First-principles data

- Sn₃In (100) surface [#139], film thickness 4.7 Å: HISS (remark: doubtful) average DOS within approximately ±0.2 eV of the Fermi level 0.369 states/eV per atom
- Al₂GaInN₄ [#112], Mg atom occupying an In lattice site (Mg_In), 1 out of 4: PBEsol+D3(BJ) (remark: doubtful: the moment doesn't fit the electron count, so bands are partly filled on this k-mesh) total spin magnetic moment of the cell 0.885 μ_B, maximum site-projected spin moment 0.121 μ_B
- AlPtCoTi [#119], Hf atom occupying a Ti lattice site (Hf_Ti), 1 out of 8: hybrid DFT (HSE06) substitution energy E_sub 0.26 eV
- Ir3NiSi2 [Pmc21], Ga substituting for Si (next to 9 Ir and 1 Ni), 1 in 8: DFT-PBEsol average DOS within approximately ±0.4 eV of the Fermi level 0.588 states/eV per atom
- montroydite (HgO): HISS computed largest eigenvalue gap in the neighborhood of the Fermi level 2.997 eV, computed E_LUMO − E_HOMO 2.997 eV; vs experiment: band gap = 2.19 eV (powder, photoconductivity)
- Bi₂Ca₄O [#139], As atom occupying a Bi lattice site (As_Bi), 1 out of 10: DFT-PBEsol substitution energy E_sub -0.56 eV
- TiNiCu2 [P4/nmm], (100) surface, 9.2 Å film: hybrid DFT (HSE06) computed band gap 0.00 eV
- Ca₄LiB₃N₆ [#229], Si atom occupying a B lattice site (Si_B), 1 out of 6: B1WC computed largest eigenvalue gap in the neighborhood of the Fermi level 1.417 eV, computed E_LUMO − E_HOMO 1.417 eV, total spin magnetic moment of the cell 1 μ_B, maximum site-projected spin moment 0.149 μ_B
- IrAu8 [I4/mmm], (110) surface, 12.2 Å film: DFT-PBEsol computed band gap 0.00 eV
- Cr₅W (100) surface [#12], film thickness 8.6 Å: r²SCAN+rVV10 average DOS within approximately ±0.2 eV of the Fermi level 0.837 states/eV per atom
- In₂Ir, slab model of the (110) surface, thickness of about 9 Å, with substitution of the outermost In by Sn: DFT-PBEsol workfunction 4.53 eV
- AuPdZr₄ [#123]: DFT-PBEsol (remark: without LO-TO splitting) highest optical phonon frequency at Γ 224 cm^-1
- Ir₃Mo [#194], Pb atom occupying a Mo lattice site (Pb_Mo), 1 out of 6: PET-MAD-S 1.6 (machine-learned potential) substitution energy E_sub 2.73 eV
- W₇Ta [#166], neutral W monovacancy (V_W) (site 3 of 3), supercell of 32 atoms: hybrid DFT (HSE06) average DOS within approximately ±0.4 eV of the Fermi level 0.374 states/eV per atom
- AuNaSe₂ (100) surface [#14], film thickness 13.6 Å: r²SCAN+SOC (remark: doubtful: it includes the strain energy of another functional's geometry) surface energy σ 0.30 J/m^2
- VMn2Zn [P4/mmm], neutral V-on-Zn antisite, 32-atom cell: SOGGA (remark: doubtful) average DOS within approximately ±0.4 eV of the Fermi level 0.671 states/eV per atom, spin polarization around the Fermi energy -20.96 %, total spin magnetic moment of the cell 24.74 μ_B, maximum site-projected spin moment 2.605 μ_B
- ordered ZnS₀.₆Se₀.₄ [#44]: DFT (r2SCAN) lattice parameter a 3.889 Å, cell length b 19.44 Å, lattice parameter c 5.491 Å, ρ 4.648 g/cm3, average distance from each atom to its closest neighbor 2.356 Å, shortest interatomic distance 2.335 Å
- W2Co3Pt4 [C2/m]: TM average DOS within approximately ±0.4 eV of the Fermi level 0.726 states/eV per atom, spin polarization around the Fermi energy -40.12 %, maximum site-projected spin moment 1.527 μ_B
- In₂K₃Br₅ (110) surface [#139], film thickness 13.0 Å: HSEsol ionization potential (IP) 5.20 eV
- Sn₂Te₃ [#166], two-dimensional (2D) nanosheet, 1L: r²SCAN+rVV10+SOC (remark: doubtful) cleaving energy 0.33 J/m^2
- LaSrNaBr₆ [#143], neutral La interstitial (Laᵢ), supercell of 27 atoms: DFT (r2SCAN) total spin magnetic moment of the cell 3 μ_B, maximum site-projected spin moment 0.718 μ_B
- Ga₂CoZr₆ [#189]: DFT (r2SCAN) lattice parameter a 7.816 Å, lattice parameter c 3.368 Å
- Sn₂Ti₂ZrS₁₀ [#12]: MACE-MPA-0+D3(BJ) (machine-learned potential) atomic volume 20.8 A^3/atom
- Ag₂Au₆Ge [#65]: DFT-PBEsol (remark: without LO-TO splitting) highest optical phonon frequency at Γ 168 cm^-1